DFT results

Compound; Symmetry; Case; Method; Remark; Result; lab value
Ge5Si5C2; Cm, monoclinic; -; PET-OMat-S (machine-learned potential); -; Debye temperature from elastic constants 455.9 K; -
Ni2CoCuIn2; P3m1, trigonal; -; MACE-MPA-0 (machine-learned potential); -; "elastic tensor component C44 30.47 GPa; Poisson's ratio νH in the Hill approximation 0.387; polycrystalline longitudinal elastic wave velocity vl 4.393 km/s; polycrystalline transverse sound velocity 1.889 km/s; Debye temperature from elastic constants 262.6 K"; -
MgZn2Cl6; C2/m, monoclinic; -; rVV10; -; average volume per atom 21.9 Å3/atom; -
Mg3Y4Sn; R-3m, rhombohedral; -2.4% uniaxial strain along [11-20]; DFT-PBEsol; -; average volume per atom 25.7 Å3/atom; -
Hf2SnS5Se; P3m1, trigonal; +1.5% biaxial strain in the (0001) plane; r2SCANh; -; calculated bandgap energy 1.53 eV; -
Ba3SrNi4O8; Imm2, orthorhombic; -; DFT-r2SCAN; doubtful; harmonic mean of the directional hole effective masses 1.322 m_0; -
Ge6SSe2Te3; C2/m; at 1.5 GPa; PET-OMat-S (machine-learned potential); -; average volume per atom 23.8 Å3/atom; -
Pd7Cu; Fm-3m, cubic; -; DFT-r2SCAN; -; "DOS within ~0.2 eV of EF 1.564 states/eV per atom; modulus of rigidity (Hill average) 47.24 GPa; polycrystalline Young's modulus (Hill) 130.4 GPa; elastic tensor component C11 218.2 GPa; elastic tensor component C12 163.4 GPa; elastic tensor component C44 68.00 GPa"; -
C7H3F2N; P2_1/m, monoclinic; -; PET-MAD-S 1.6+D3(BJ) (machine-learned potential); -; bulk modulus K 10 GPa; -
iron monoaluminide (FeAl); Pm-3m, cubic; +0.8% biaxial strain in the (111) plane; SevenNet-l3i5 (machine-learned potential); -; average volume per atom 12.0 Å3/atom; unstrained FeAl (Pm-3m): volume = 12.32 Å³/atom (diffraction)
Pb3GeO5; P-43m, cubic; -; rSCAN; -; E_f -1.33 eV atom⁻¹; -
Li4Co3IrTe8; R-3m; -; SevenNet-l3i5 (machine-learned potential); -; E_f -0.29 eV atom⁻¹; -
ZrTiGe2O8; I-4; +2.4% biaxial strain in the (001) plane; rigid-ion Morse (force field); -; average volume per atom 11.0 Å3/atom; -
B20 manganese silicide; -; -; DFT-r2SCAN; -; "DOS within ~0.2 eV of EF 0.280 states/eV per atom; degree of spin polarisation around EF -51.62 %; maximum site-projected spin moment 2.252 μB"; ordered moment = 0.4 μB (cubic B20, for Mn, helimagnetic ordered state)
Ti3AlN2; P6_3/mmc, hexagonal; -; PBEsol+DMFT; -; "maximum long-time d-shell magnetic moment in the paramagnetic phase 0.109 μB; instantaneous d-shell moment (maximum over sites) 1.534 μB; QP mass enhancement 1.178"; -
Ta4CoFe3; P4/mmm; -; PET-OMat-S (machine-learned potential); -; "modulus of rigidity (Hill average) 62.03 GPa; polycrystalline Young's modulus (Hill) 169.3 GPa; elastic tensor component C11 293.0 GPa; elastic tensor component C12 161.1 GPa; elastic tensor component C13 170.4 GPa; elastic tensor component C33 285.6 GPa"; -
Hf2TaGe6; C222, orthorhombic; -; DFT-HSE06; -; calculated bandgap energy 0.00 eV; -
SrScNi2Ga2; P-3m1, trigonal; on the lattice of SrScPt2Ga2; DFT-HSE06; -; "Poisson's ratio νH in the Hill approximation 0.247; polycrystalline longitudinal elastic wave velocity vl 4.170 km/s; polycrystalline transverse sound velocity 2.416 km/s; Debye temperature from elastic constants 290.4 K"; -
VMnFeMg; F-43m, cubic; -; MS-PBEl; doubtful; net magnetic moment μ 0.97 Bohr magnetons per atom; -
C16H28CuN2O2; C2/c; -0.75% biaxial strain in the (100) plane; PBEsol+SOC; -; net magnetic moment μ 0.02 Bohr magnetons per atom; -
BeAg2SiS4; C2, monoclinic; C2 order; PET-OMAD-S (machine-learned potential); -; "polycrystalline transverse sound velocity 1.914 km/s; Debye temperature from elastic constants 242.3 K"; -
TaW7; P4/mmm, tetragonal; +2% biaxial strain in the (100) plane; EAM (force field); -; average volume per atom 16.4 Å3/atom; -
MgAg2SiTe4; I-42m, tetragonal; -0.5% uniaxial strain along [110]; DFT-r2SCAN; -; "harmonic mean of the directional hole effective masses 0.291 m_0; elastic strain energy 0.106 meV per atom; uniaxial stress σ (positive in tension) -0.206 GPa"; -
cobalt digermanide (CoGe2); I4/mmm, tetragonal; -; DFT-r2SCAN; -; E_f 0.37 eV atom⁻¹; -
Na3PuO4; Fmmm, orthorhombic; +3.6% biaxial strain in the (001) plane; PET-OMat-S (machine-learned potential); without LO-TO splitting; highest phonon wavenumber at q = 0 (without LO–TO splitting) 589 cm-1; -
thortveitite-type zinc pyrovanadate; -; -; optB88-vdW; doubtful: the cells may differ in a second way, such as a distortion that only some of them made, so their differences needn't come from the stated change; electron band mass 1.31 m_0; -
Zr2Au2C; R-3m, rhombohedral; -; DFT-PBEsol; -; E_f -0.62 eV atom⁻¹; -
IrRu8; I4/mmm, tetragonal; -; DFT-PBEsol; -; E_f 0.07 eV atom⁻¹; -
Hg8S6TeSe; Pm, monoclinic; -; SevenNet-0 (machine-learned potential); -; E_f -0.14 eV atom⁻¹; -
lutetium dodecaboride (LuB12); Fm-3m, cubic; -; r2SCAN+D3(BJ); -; DOS within ~0.4 eV of EF 0.070 states/eV per atom; -
C4H6N2Te3; P21/c; -; DFT (LDA); -; electron band mass 2.56 m_0; -
Sc4Se3Te3; R-3m, rhombohedral; -; r2SCAN+D3(BJ); -; harmonic mean of the directional hole effective masses 0.332 m_0; -